orthorhombic Ge₂Si (space group Imma) was studied in GFN1-xTB (tight binding), where its volume equals 23.5 Å^3/atom.
tetragonal Cu₂S (space group I4₁/amd) ((001)-plane biaxial strain: +2.25%) was studied in LDA, where its electronic DOS in a window of about ±0.2 eV centered on the Fermi energy equals 0.062 states/eV per atom.
Within PBEsol, monoclinic Mo₅CrN₆ (space group C2/m) ((001)-plane biaxial strain: -2%) is found to have an a-axis lattice constant of 14.31 angstrom, a b lattice parameter of 2.756 angstrom, a unit-cell parameter c of 5.622 angstrom, a crystal density of 9.227 g cm⁻³, a mean distance to the closest neighbouring atom of 2.091 angstrom and a minimum distance from Mo to its nearest neighbors of 2.092 angstrom.
monoclinic RbOH (space group P2₁/m) ((001)-plane biaxial strain: +0.8%) was studied in B3LYP, where its calculated direct band gap equals 4.946 eV.
Within PBE+U, cubic Gd₄CdCoS₈ (space group F-43m) is found to have a formation enthalpy of -1.78 eV/atom.
hexagonal BP (space group P6₃/mmc) was studied in optB88-vdW, where its volume equals 16.2 Å^3/atom. Experiment gives BP (F-43m) a volume of 11.77 Å³/atom (diffraction).
monoclinic ordered In₀.₈₇₅Al₀.₁₂₅N (space group Pm) was studied in r2SCAN, where its calculated band gap equals 0.36 eV.
Within r2SCAN+rVV10, alpha-SnS (space group Pnma) is found to have an a-axis lattice constant of 11.22 angstrom, a b lattice parameter of 3.962 angstrom, a unit-cell parameter c of 4.436 angstrom, a crystal density of 5.076 g cm⁻³, a mean distance to the closest neighbouring atom of 2.633 angstrom and a shortest interatomic distance involving Sn of 2.633 angstrom. In experiments on it, a = 3.98, b = 4.33, c = 11.18 Å (orthorhombic layered, on the paper's own axes) and the density is 5.197 g/cm³ (herzenbergite, GeS type, 298 K, X-ray diffraction).
Within PET-OMAD-S (machine-learned potential), Sr3Ru2O5Br2 (space group I4/mmm) (+1.5% biaxial strain in the (001) plane) is found to have an elastic strain energy of 1.913 meV/atom and a direction-averaged in-plane stress σip (positive for tension) of 1.087 GPa.
Within r2SCAN+D3(BJ), rhombohedral HgSiO₃ (space group R32) (remark: doubtful: it includes the strain energy of another functional's geometry) is found to have a formation enthalpy of -1.62 eV/atom.
Within PBEsol, rhombohedral ordered Ga₀.₅Al₀.₅BN₂ (space group R3m) is found to have a second-order elastic constant C33 of 672.3 GPa, a second-order elastic constant C44 of 117.6 GPa, a Poisson's ratio (Hill) of 0.271, a Vickers hardness HV from an empirical formula of 20.58 GPa, a vL (polycrystal) of 10.00 km/s and a transverse wave speed cT in a polycrystalline solid of 5.611 km/s.
cubic YAl₂ (space group Fd-3m) ((001)-plane biaxial strain: +1%) was studied in PW91, where its volume equals 20.7 Å^3/atom.
hexagonal Ge (space group P6₃/mmc) was studied in MACE-MPA-0 (machine-learned potential), where its volume equals 19.6 Å^3/atom. In the lab, Ge (Fd-3m) shows a volume of 22.64 Å³/atom (298 K, diffraction).
A freestanding sheet of MnFeSSe (uniaxial strain εyy = +2.4%, y in-plane and ⊥ shortest lattice vector) was studied in PBEsol (remark: doubtful), where its electronic DOS in a window of about ±0.2 eV centered on the Fermi energy equals 0.532 states/eV per atom, its degree of spin polarisation around EF equals 4.55 %, its max. atomic spin moment ms equals 2.500 μB, its elastic strain energy equals 0.978 meV/atom and its σ2D (uniaxial, tensile positive) equals 0.484 N/m.
hexagonal Co₂Zn₂In₂O₇ (space group P6₃/mmc) was studied in PBE+U, where its volume equals 13.2 Å^3/atom.
Within PET-OMAD-S (machine-learned potential), a freestanding sheet of ZrSeTe (-2% equibiaxial in-plane strain) is found to have an elastic strain energy of 5.988 meV/atom and a mean in-plane stress (σxx + σyy)/2 (negative in compression) of -1.219 N/m.